When Cd2SiO4 (Fddd) is measured, the bulk modulus is 119.2 GPa (single crystal, 298 K, single-crystal X-ray diffraction in a diamond-anvil cell to 9.51 GPa). When Cd2SiO4 in Fd-3m is calculated with r²SCAN+rVV10, the bulk modulus is 181 GPa.
When tetragonal Ru2TlP2 in I4/mmm is calculated with r²SCAN, the bulk modulus is 61 GPa.
When blue gold (AuIn2) is calculated with PBEsol, the bulk modulus is 68 GPa.
We ran r²SCAN on tetragonal Ba2LaW2N6 in I4/mmm and found that its bulk modulus is 131 GPa.
When Sc5Ti4N7 in C2/m is calculated with LDA, the bulk modulus is 203 GPa.
We ran r²SCAN+rVV10 on monoclinic Tl(IO3)(SeO4) in P21 and found that its bulk modulus is 31 GPa.
We ran r²SCAN on triclinic Li2Ba2Mg2Al2GeSiN8 in P1 and found that its bulk modulus is 113 GPa.
When ZnMnAs2O7 in P21/c is calculated with r²SCAN+U, the bulk modulus is 118 GPa.
When hexagonal KSr5Mn6O18 in P63/mcm is calculated with r²SCAN, the bulk modulus is 136 GPa.
We ran r²SCAN on NbMoCo2Si2 in Pmn21 and found that its bulk modulus is 244 GPa.
When Ta7BS2 in I4/mmm is calculated with r²SCAN+rVV10, the bulk modulus is 114 GPa.
When orthorhombic calcium thioaluminate in Fddd is calculated with r²SCAN, the bulk modulus is 48 GPa.